Calculated properties

compound  space group  system  experiment  method  remark  result
trigonal S1 Se1 Si1  No. 156  keeping the GeSSe lattice  -  PBE+D3(BJ)  -  computed smallest direct gap 1.379 eV
tetragonal ordered CdSe0.8Te0.2  No. 119  -  -  DFT-PBEsol  -  volume 29.4 Å³ per atom
tetragonal Al1 La2 O6 Sc1  No. 123  -  -  DFT-PBE  -  electron effective mass 0.61 electron masses
monoclinic Au2 Ge1 S3  No. 9  -  -  DFT (LDA)  -  formation energy -0.13 eV per atom
tetragonal In1 P1 S4  No. 82  +1.5% (100) biaxial strain  -  DFT-PBEsol  -  static dielectric constant 9.5
trigonal Al1 As1 Ga1 P1  No. 156  +1% (0001) biaxial strain  -  DFT-PBEsol  -  computed band gap 1.01 eV
cubic Ba2 Hf1 O6 Ru1  No. 225  -  -  hybrid DFT (HSE06)  -  magnetic moment 0.20 μB per atom
tetragonal ordered AlAs0.5Sb0.5  No. 115  -  -  PET-OMat-S (machine-learned potential)  -  shear modulus (Hill average) 32.76 GPa; Young's modulus (Hill average) 82.57 GPa; elastic constant C11 107.6 GPa; elastic constant C12 22.59 GPa; elastic constant C13 42.12 GPa; elastic constant C33 87.74 GPa
YSc2N3  P-3m1  +2% uniaxial strain along [0001], other dimensions held  -  DFT-PBEsol  doubtful: the k-mesh, or the interpolation on it, may be too coarse; without LO-TO splitting  highest zone-center phonon 596 cm⁻¹
cubic O6 Rb1 W2  No. 225  -1.5% (001) biaxial strain  -  DFT-PBEsol  -  computed band gap 0.00 eV
KTiOSe  Pmm2  -0.75% biaxial strain in the (100) plane  -  DFT-PBEsol  -  magnetic moment 0.25 μB per atom
trigonal Mo1 N2 Ti1  No. 164  -  -  DFT-PBE  -  formation energy -0.99 eV per atom
MgMnSe2  P-4m2  at 1 GPa  -  SevenNet-l3i5 (machine-learned potential)  -  volume 25.9 Å³ per atom
CuPt-ordered In0.5Ga0.5P  No. 160  -0.75% (0001) biaxial strain  -  GFN1-xTB (tight binding)  -  energy relative to the unstrained cell 1.192 meV/atom; mean in-plane stress, positive in tension -1.062 GPa
trigonal Al3 As1 P2  No. 156  -  -  r²SCAN+D3(BJ)-ATM  -  electron effective mass 0.32 electron masses
ordered MoS1.5Se0.5  -  freestanding sheet  -  DFT-PBEsol  -  hole mass (harmonic mean over directions) 0.597 m_e
IrSn2  Fm-3m  at 3 GPa  -  PET-OMat-S (machine-learned potential)  without LO-TO splitting  highest zone-center phonon 147 cm⁻¹
cubic Ni  No. 225  -  saturation moment per atom 0.6 μB (bulk)  DFT-PBE  -  magnetic moment 0.65 μB per atom
monoclinic Ag1 Ba1 Na1 Se4 Sn1  No. 5  -  -  DFT-PBE  doubtful  static dielectric constant 13.9
rhombohedral Br1 Hg2 P1  No. 160  -  -  SevenNet-0 (machine-learned potential)  doubtful: it includes the strain energy of another functional's geometry  formation energy -0.14 eV per atom
monoclinic Co3 Fe1  No. 12  -  -  EAM (force field)  -  volume 11.2 Å³ per atom
w-InN  -  -3% (10-10) biaxial strain  unstrained InN (P63mc): volume 15.39 Å³/atom (diffraction)  PET-OMat-S (machine-learned potential)  -  volume 15.5 Å³ per atom
Br3 Cr1  -  freestanding sheet  -  hybrid DFT (HSE06)  -  ionization energy 7.56 eV
rhombohedral O3 Ru1 Ti1  No. 161  -1% (0001) biaxial strain  -  DFT-PBEsol  -  energy relative to the unstrained cell 1.553 meV/atom; mean in-plane stress, positive in tension -2.407 GPa